pre-perovskite TiPbO3 | MACE-MPA-0 (machine-learned potential) | volume: 15.4 Å³/atom; vs experimental value: volume 14.65 Å³/atom (293 K, diffraction)
CuF2, atomically thin sheet, lattice fixed to that of AgF2 | PBEsol (remark: doubtful) | work function: 7.14 eV
ordered NbSe0.5S0.5 (P-6m2) | PBE | formation energy: -0.77 eV/atom
Pd2Ge (P6_3/mmc) | PBEsol | density of states within about 0.2 eV of the Fermi level: 0.531 states/eV per atom
MoPdGe (P4/nmm) | MACE-MPA-0 (machine-learned potential) | lowest optical phonon at the zone centre (negative if imaginary): 68.75 cm⁻¹
NbGaO4 (Cmmm) | HSE06@PBE | computed smallest direct gap: 3.473 eV
4H-SiC | PBE | static dielectric constant: 10.6; vs experimental value: static permittivity 9.7 (4H, 300 K)
NaTaO3 (R3c) | PBEsol (remark: without LO-TO splitting) | highest zone-center phonon frequency: 943 cm-1
KBiTi2O6 (Fm-3m), at 8 GPa | r²SCAN | lattice constant a: 7.685 Å | density: 6.436 g/cm³ | mean distance to the nearest neighbour: 2.080 Å | shortest distance from K to its first shell of neighbours: 2.717 Å | longest distance from K to its first shell of neighbours: 2.717 Å | change in volume: -3.717 %; vs experimental value: K0.5Bi0.5TiO3 (alloy, tetragonal, P4mm) at ambient pressure: density 5.77 g/cm³ (ceramic, 298 K, X-ray density, powder XRD Rietveld)
AlBNP (P-6m2), -3% uniaxial deformation along [11-20] | LDA (remark: doubtful: the gap is so narrow that the bands may be crossed or inverted) | computed smallest direct gap: 0.401 eV
ordered Mg0.25Zn0.75Se (P3m1) | SevenNet-0 (machine-learned potential) (remark: without LO-TO splitting) | highest zone-center phonon frequency: 280 cm-1
Sn2ZnF6 (Immm) | GLLB-SC | mean electron effective mass: 0.61 m_e
L21 FeCo2Ge | r²SCAN (remark: doubtful) | density of states within about 0.2 eV of the Fermi level: 0.153 states/eV per atom | spin polarisation near the Fermi level: 98.67 %
NbSe2, atomically thin sheet, +0.5% in-plane uniaxial strain perpendicular to the shortest lattice vector | optB88-vdW | density of states within about 0.2 eV of the Fermi level: 0.944 states/eV per atom | energy relative to the unstrained cell: 0.234 meV/atom | uniaxial stress, positive in tension: 0.386 N/m
ZrSi3Ge4 (P3m1) | PBEsol | volume: 23.3 Å³/atom
BaSrZrPbO6 (Pmmm) | r²SCAN (remark: doubtful) | hole mass (harmonic mean over directions): 1.242 m_e